Simulation summary

Ta2O5 (No. 55)
functional: DFT (PBEsol)
remark: without LO-TO splitting
highest optical phonon frequency at Γ: 1008 1/cm

CuPt3Cd8 (No. 221)
functional: HISS
atomic volume: 22 Å³/atom

Al5As4Sb (No. 119), -0.5% [001] uniaxial strain
functional: GFN1-xTB (tight binding)
atomic volume: 22 Å³/atom

NbTe3Se8 (No. 12)
functional: r²SCAN+D3(BJ)
theoretical electronic band gap: 0.0 eV

Hf2Pt2Se7Te (No. 6)
functional: r²SCAN+D3(BJ)
atomic volume: 24 Å³/atom

Na6B2AsP3 (No. 146)
functional: MACE-MPA-0 (machine-learned potential)
atomic volume: 23 Å³/atom

MgPd5Te (No. 123)
functional: DFT (PBEsol)
atomic volume: 17 Å³/atom

PtNiGeSi (No. 25)
functional: DFT (PBEsol)
polycrystalline transverse sound velocity: 2.341 km s⁻¹
Debye temperature from elastic wave velocities: 327.5 K

CdInGaSe2Te2 (No. 5), +1.2% [001] uniaxial strain
functional: TASK
theoretical lowest direct bandgap: 2.073 eV

Zn5SeTe4 (No. 82)
functional: DFT (PBEsol)
compression modulus: 53 GPa

SrMgCu2Zn2 (No. 164)
functional: HISS
remark: without LO-TO splitting
highest optical phonon frequency at Γ: 243 1/cm

Cu3PO4 (P-3m1)
functional: rVV10
atomic volume: 12 Å³/atom

Zr2Se (No. 63)
functional: r2SCAN meta-GGA
atomic volume: 22 Å³/atom
experiment: Zr2Se (Pnnm): volume 19.98 Å³/atom (diffraction)

Zn3S2Te (No. 119), +3.6% (001) biaxial strain, out-of-plane dimension fixed
functional: r2SCAN meta-GGA
theoretical electronic band gap: 1.5 eV

Ag4Sc (I4/m)
functional: PET-MAD-S 1.6 (machine-learned potential)
ΔHf: -0.2 eV per atom

Ba2AuO3 (No. 71)
functional: r2SCAN meta-GGA
calculated density: 7.795 g/cm3
average nearest-neighbor distance ⟨dNN⟩: 2.279 angstrom
a-axis lattice constant: 3.764 angstrom
lattice constant b: 4.444 angstrom
lattice parameter c: 13.24 angstrom
average distance from the Au site to its 4 nearest neighbors: 2.149 angstrom

Sn7PbO12 (P1)
functional: DFT (PBEsol)
remark: doubtful
⟨ε∞⟩: 8.772
long-wavelength refractive index n∞ averaged over polarisation directions: 2.962

Na2Se5 (No. 12), using the Na2Te5 cell parameters
functional: r2SCAN meta-GGA
remark: without LO-TO splitting
highest optical phonon frequency at Γ: 262 1/cm

AuSn2 (No. 58)
functional: rev-vdW-DF2
remark: doubtful: it includes the strain energy of another functional's geometry
ΔHf: -0.1 eV per atom
experiment: AuSn2 (ε, Pbca): formation enthalpy -42.43 kJ/mol (273 K)

CsRbV2N4 (No. 216)
functional: PET-OMAD-S (machine-learned potential)
remark: without LO-TO splitting
highest optical phonon frequency at Γ: 1059 1/cm

Ag2Pb2Se3 (No. 12)
functional: r2SCAN meta-GGA
atomic volume: 27 Å³/atom

Hf2TiInC (No. 123)
functional: r2SCAN meta-GGA
remark: without LO-TO splitting
highest optical phonon frequency at Γ: 606 1/cm

SnSi7 (Amm2), on the lattice of GeSi7
functional: HISS
theoretical electronic band gap: 0.8 eV

YPd (No. 63), -1.2% [010] uniaxial strain
functional: MACE-MPA-0 (machine-learned potential)
softest optical mode frequency at q = 0 (negative if unstable): 89.16 1/cm